According to PBE+D3(BJ), Ca2MgZn3O6 [R3] (-3% biaxial strain in the (0001) plane) has a mean electron effective mass of 0.27 m_e. According to r²SCAN, ZnLi [Pm3̄m] has a density of states within about 0.2 eV of the Fermi level of 0.290 states/eV per atom, a mean Fermi velocity of 11.21 10⁵ m/s, a shear modulus (Hill average) of 18.33 GPa, a Young's modulus (Hill average) of 47.46 GPa, an elastic constant C11 of 41.52 GPa and an elastic constant C12 of 37.09 GPa. At the PET-OMat-S (machine-learned potential) level, Al₄In₇GaN₁₂ [P3m1] (remark: without LO-TO splitting) shows a highest zone-center phonon frequency of 715 cm-1. According to MACE-MPA-0 (machine-learned potential), ZrFe₆Ge₆ [P6/mmm] (+2.4% biaxial strain in the (11-20) plane, other dimensions held) has an energy relative to the unstrained cell of 15.68 meV/atom and a mean in-plane stress, positive in tension of 7.112 GPa. According to GGA-PBE, Li₈SrCdB₄O₁₂ [P2/m] has a formation energy of -2.3 eV/atom. According to LDA, SnSi₂C₃ [Cmc2₁] has a hole mass (harmonic mean over directions) of 0.639 m_e. At the r²SCAN level, Ta₂VC₃ [I4/mmm] (+0.75% biaxial strain in the (001) plane) shows a density of states within about 0.2 eV of the Fermi level of 0.395 states/eV per atom, an energy relative to the unstrained cell of 2.968 meV/atom and a mean in-plane stress, positive in tension of 5.819 GPa. According to PET-OMat-S+D3(BJ) (machine-learned potential), ε-InSe [P6̄m2] has a bulk modulus of 29 GPa. As measured, InSe (3-layer polytype, R3m) has a bulk modulus of 35 GPa (ultrasonic measurement).